First-principles data

1. Cd3S2Te (Cm): HSE calculated largest Eg near the Fermi energy 1.402 eV, calculated energy gap between occupied and unoccupied states 1.402 eV
2. triclinic CuIn₂Se₃Cl (P1), Hg substitutional on In (site 1 of 2), 1 in 10: LDA calculated largest Eg near the Fermi energy 0.611 eV, calculated energy gap between occupied and unoccupied states 0.000 eV
3. monoclinic Sc₅NCl₈ (C2/m), neutral Sc monovacancy (6-fold site), 28-atom cell: HSE (remark: doubtful: a hybrid seldom loses a moment, so this one has probably kept a false state from its start) calculated largest Eg near the Fermi energy 2.551 eV, calculated energy gap between occupied and unoccupied states 0.000 eV, total spin moment ms of the cell 0.000 μB, maximum site-projected spin moment 0.000 μB
4. Sn₂S₃Te, neutral Sn monovacancy (next to 5 S and 1 Te) in a sheet, 36-atom cell: HISS (remark: doubtful) calculated largest Eg near the Fermi energy 1.082 eV
5. monoclinic Mg₃Zn₄O₇ (C2), F substitutional on O (site 3 of 4), 1 in 14: HSE calculated largest Eg near the Fermi energy 3.084 eV, calculated energy gap between occupied and unoccupied states 0.000 eV
6. orthorhombic Sc₃Ga₃Al₂N₈ (Cmm2), Cd substitutional on Al (site 2 of 2), 1 in 4: B1WC calculated largest Eg near the Fermi energy 1.998 eV, calculated energy gap between occupied and unoccupied states 0.000 eV, total spin moment ms of the cell 0.999 μB, maximum site-projected spin moment 0.181 μB
7. rhombohedral Lu₂C₃N₆ (R-3c), Ca substitutional on Lu, 1 in 8: GGA-PBEsol calculated largest Eg near the Fermi energy 3.908 eV, calculated energy gap between occupied and unoccupied states 0.000 eV
8. cubic KAt (Fm-3m), neutral H interstitial, 32-atom cell: r2SCAN+D3(BJ) calculated largest Eg near the Fermi energy 2.288 eV, calculated energy gap between occupied and unoccupied states 2.288 eV
9. rhombohedral SrTl₂O₂ (R-3m): SCAN0 calculated largest Eg near the Fermi energy 3.358 eV, calculated energy gap between occupied and unoccupied states 3.358 eV
10. bridgmanite (MgSiO3) (Pnma), S substituting for O (4-fold site), 1 in 24: GGA-PBEsol calculated largest Eg near the Fermi energy 4.140 eV, calculated energy gap between occupied and unoccupied states 4.140 eV [lab value: undoped MgSiO3 (enstatite, Pbca): band gap = 8.8 eV (300 K, normal-incidence specular reflectance)]
11. monoclinic CaLa₂Se₄ (P2/m), Bi substitutional on Ca, 1 in 4: BLYP (remark: doubtful) calculated largest Eg near the Fermi energy 1.435 eV
12. sulvanite-type Cu₃VTe₄: HSE calculated largest Eg near the Fermi energy 1.252 eV, calculated energy gap between occupied and unoccupied states 1.252 eV
13. monoclinic Ge₄SSe₃ (Pc): vdW-DF-C09 calculated largest Eg near the Fermi energy 0.933 eV, calculated energy gap between occupied and unoccupied states 0.933 eV [lab value: GeS0.25Se0.75 (alloy, Pnma): band gap = 1.27 eV (nanostructure, diffuse reflectance)]
14. InCrBF6 (P1), O substituting for F (site 4 of 6), 16.7% O: LDA calculated largest Eg near the Fermi energy 0.775 eV, calculated energy gap between occupied and unoccupied states 0.775 eV
15. trigonal ScIn₂Ga₃N₆ (P3m1): DSH calculated largest Eg near the Fermi energy 1.887 eV, calculated energy gap between occupied and unoccupied states 1.887 eV
16. triclinic In₄GaP₂As₃ (P1), neutral P monovacancy (next to 1 Ga and 3 In), 30-atom cell: HSE calculated largest Eg near the Fermi energy 0.403 eV, calculated energy gap between occupied and unoccupied states 0.000 eV